Calculated properties

## RhCo3 [Pmm2], +3% uniaxial strain along [001]
PBE results
distance from Co to its farthest first-shell neighbor: 2.709 Å
average lateral strain: -0.828 %

## CaCO3 [Ama2, orthorhombic], at 10 GPa
PBE results
V/N: 11 Å3/atom
measured: CaCO3 (Ama2) at ambient pressure: volume = 12.22 Å³/atom (diffraction)

## CrH2 [I4/mmm, tetragonal]
r2SCAN results
remark: doubtful: it relaxed to a cell whose proportions differ from the given one's by over 8%
electronic DOS in a window of about ±0.4 eV centered on the Fermi energy: 0.232 states/eV per atom
maximum atom-resolved spin moment: 3.184 μ_B

## Mn3Co2Ni7 [P2/m, monoclinic], +0.8% biaxial strain in the (001) plane
PBEsol results
unit-cell parameter a: 4.992 Å
lattice constant b: 3.494 Å
length of lattice vector c: 7.752 Å
crystal density: 8.931 g/cm3
mean nearest-neighbour distance: 2.455 Å
minimum first-shell distance around Mn: 2.449 Å

## CdHgTe2 [Cm, monoclinic]
Stillinger-Weber (force field) results
V/N: 34 Å3/atom

## BrF3 [Cmc2_1, orthorhombic]
HSE06@PBE results
computed smallest valence-to-conduction band gap at the same k-point: 4.034 eV

## Ga4P3Sb [Amm2, orthorhombic], +1.5% uniaxial strain along [100], other dimensions held
PBEsol results
remark: doubtful: the gap is so narrow that the bands may be crossed or inverted
computed smallest valence-to-conduction band gap at the same k-point: 0.103 eV

## GaGeSbTe4 [I-4m2, tetragonal]
SevenNet-0 (machine-learned potential) results
V/N: 31 Å3/atom